First-principles data

Within rVV10, Ag$_2$WTe$_4$ (I$\bar{4}$2m) is found to have an E$_{form}$ of 0.08 eV atom⁻¹.

Sn$_3$S$_2$Se$_4$ (P3m1) was studied in HSE06+D3(BJ), where its E$_{form}$ equals -0.49 eV atom⁻¹.

Zr$_2$Pd$_2$LiAg (Amm2) was studied in HSE (remark: without LO-TO splitting), where its maximum zone-center phonon frequency (no LO-TO splitting) equals 460 cm^-1.

Within PET-OMAD-S (machine-learned potential), TlAlPAs (P-4m2) (remark: without LO-TO splitting) is found to have a maximum zone-center phonon frequency (no LO-TO splitting) of 390 cm^-1.

HfS$_2$ (P6$_3$mc) was studied in LDA (remark: without LO-TO splitting), where its maximum zone-center phonon frequency (no LO-TO splitting) equals 332 cm^-1. In the lab, HfS2 (1T, P-3m1) shows a highest zone-centre phonon of 337.4 cm⁻¹ (single crystal, 300 K, Raman scattering).

ordered Ba$_{0.5}$Ca$_{0.5}$AgAs (P$\bar{3}$m1) (-1% biaxial strain in the (11-20) plane) was studied in revPBE0+SOC, where its theoretical min. direct gap equals 1.083 eV, its E$_{strained}$ − E$_{unstrained}$ equals 1.596 meV/atom and its mean in-plane normal stress in the tension-positive convention equals -1.022 GPa.

Ta2Cu (I4/mmm) was studied in HSE, where its volume equals 16.1 Å³/atom.

Within BEEF-vdW, ordered Mo$_{0.5}$W$_{0.5}$O$_3$ (P$\bar{1}$) is found to have an E$_{form}$ of -2.06 eV atom⁻¹.